compound; symmetry; case; theory; volume per atom [Å³/atom]; lab value
4H-SiC; P63mc; +2.4% uniaxial strain along [1-100]; PW91; 10.7; unstrained SiC (R3m): volume = 10.33 Å³/atom (diffraction)